LiVO$_2$(OH)$_2$ in Fdd2 (no spin) was studied in DFT-r2SCAN, where its E$_f$ equals -1.90 eV atom⁻¹.

CsLiF$_2$ in C2/c was studied in DFT-r2SCAN, where its E$_f$ equals -3.02 eV atom⁻¹.

As measured, LaCoO3 (R-3c) has a formation enthalpy of -1232 kJ/mol (powder, 298.15 K, acid solution calorimetry). Within r2SCAN+U, LaCoO$_3$ (lanthanum cobaltate) in P2$_1$/m is found to have an E$_f$ of -2.50 eV atom⁻¹.

LuMoO$_4$Cl in P$\bar{1}$ was studied in DFT-r2SCAN, where its E$_f$ equals -2.70 eV atom⁻¹.

CsRbSc$_2$O$_4$ in P2/m was studied in r2SCAN+rVV10, where its E$_f$ equals -2.94 eV atom⁻¹.

Within DFT-r2SCAN, L12 HoAl$_3$ is found to have an E$_f$ of -0.45 eV atom⁻¹.

Within DFT-r2SCAN, AcRhSb in P$\bar{6}$m2 (no spin) is found to have an E$_f$ of -1.04 eV atom⁻¹.

CaTiN$_2$ in P4/nmm was studied in DFT-r2SCAN, where its E$_f$ equals -1.64 eV atom⁻¹.